Calculated properties

formula; symmetry; case; theory; result; lab value
BaCd2P2; P-3m1; S substituting for P, 1 in 12; LDA; "computed widest gap near the Fermi level 0.488 eV; computed gap between filled and empty levels 0.000 eV"; undoped BaCd2P2 (P-3m1): band gap = 1.46 eV (powder, photoluminescence)
ordered Ga0.5Al0.5As; P3m1, no. 156; -; r²SCAN+D3(BJ); "computed widest gap near the Fermi level 1.334 eV; computed gap between filled and empty levels 1.334 eV"; -
tetragonal γ-LiAlO2; -; gallium-on-aluminum substitution, site fraction 1/8; HSE06; "computed widest gap near the Fermi level 6.261 eV; computed gap between filled and empty levels 6.261 eV"; -
monoclinic RbTaO3; C2/m; -; revPBE; "computed widest gap near the Fermi level 3.655 eV; computed gap between filled and empty levels 3.655 eV"; -
ordered Al0.2Sc0.8N; I4/m, no. 87; oxygen-on-nitrogen substitution (next to 2 Al and 4 Sc), site fraction 1/15; r2SCAN; "computed widest gap near the Fermi level 0.810 eV; computed gap between filled and empty levels 0.000 eV"; -
CsCu2Br3; Cmcm; neutral Cu-on-Br antisite (4-fold site), 24-atom cell; HSE06; "computed widest gap near the Fermi level 3.219 eV; computed gap between filled and empty levels 3.219 eV"; undoped CsCu2Br3 (Cmcm): optical gap = 3.89 eV (powder, photoluminescence excitation peak at room temperature)
Ge2SiN4; I-42d, no. 122; neutral lithium at an interstitial site, 28-atom supercell; LDA; "computed widest gap near the Fermi level 2.093 eV; computed gap between filled and empty levels 0.000 eV"; -
HfZrTi2O8; I-4m2; neutral O vacancy (site 2 of 2), 36-atom cell; PW91; "computed widest gap near the Fermi level 2.651 eV; computed gap between filled and empty levels 0.592 eV"; -
LaYAlGaO6; R3, no. 146; -; HSE06@PBE; "computed widest gap near the Fermi level 6.223 eV; computed gap between filled and empty levels 6.223 eV"; -
HfSiC2; R3m, no. 160; -; PBE; "computed widest gap near the Fermi level 1.307 eV; computed gap between filled and empty levels 1.307 eV"; -
Bi4O4Cl3Br; Amm2; neutral Bi interstitial, 24-atom cell; LDA; "computed widest gap near the Fermi level 1.420 eV; computed gap between filled and empty levels 0.000 eV"; -
ordered Sc0.8In0.2N; R-3m, no. 166; -; HSE06; "computed widest gap near the Fermi level 1.466 eV; computed gap between filled and empty levels 1.466 eV"; -
SrMn2O4; C2/c, no. 15; neutral strontium vacancy, 28-atom supercell; r2SCAN; "computed widest gap near the Fermi level 1.018 eV; computed gap between filled and empty levels 1.018 eV"; -
Cd6S5Se; Cm, no. 8; arsenic-on-sulfur substitution (site 5 of 5), 20% As-doped; SCAN; "computed widest gap near the Fermi level 0.303 eV; computed gap between filled and empty levels 0.000 eV"; -
scheelite SrWO4; -; -; PBE; "computed widest gap near the Fermi level 4.448 eV; computed gap between filled and empty levels 4.448 eV"; -
Ba2SrTi3O9; P4mm, no. 99; -; r²SCAN+rVV10; "computed widest gap near the Fermi level 2.240 eV; computed gap between filled and empty levels 2.240 eV"; -
α-quartz SiO2; P3221; neutral Si vacancy, 27-atom cell; HSE06@PBE; "computed widest gap near the Fermi level 4.166 eV; computed gap between filled and empty levels 2.023 eV; net spin moment of the cell 4 μB; largest spin moment on one atom 0.578 μB"; undoped SiO2 (quartz, P3121): band gap = 9.0 eV (approximate)
Na2LiSbO4; P-6m2, no. 187; -1% biaxial strain in the (0001) plane, indexed on the ordered cell; PW91; "computed widest gap near the Fermi level 0.298 eV; computed gap between filled and empty levels 0.000 eV"; -
MgZnSe2; P3m1; neutral Se vacancy (next to 1 Mg and 3 Zn), 36-atom cell; PBE0@PBE; "computed widest gap near the Fermi level 2.974 eV; computed gap between filled and empty levels 2.974 eV"; -
KNbO3; Amm2; under -1% of biaxial strain in the (100) plane; PBEsol; "computed widest gap near the Fermi level 1.780 eV; computed gap between filled and empty levels 1.780 eV"; -
ordered Si0.75Ge0.25O2; C2, no. 5; neutral lithium at an interstitial site, 24-atom supercell; PBE+D3(BJ); "computed widest gap near the Fermi level 2.747 eV; computed gap between filled and empty levels 0.456 eV"; -
LiF; I4/mmm; Hg substituting for Li, under +0.5% of biaxial strain in the (001) plane, 1 in 16; PBEsol+D3(BJ); "computed widest gap near the Fermi level 4.118 eV; computed gap between filled and empty levels 0.196 eV"; undoped LiF (Fm-3m): band gap = 14.2 eV
MnCl2; C2/m, no. 12; -; HSE03; "computed widest gap near the Fermi level 4.665 eV; computed gap between filled and empty levels 4.665 eV; largest spin moment on one atom 4.504 μB"; -
TiSn3S7Se; -; sheet; HSE03; "computed widest gap near the Fermi level 1.171 eV; computed gap between filled and empty levels 1.171 eV"; -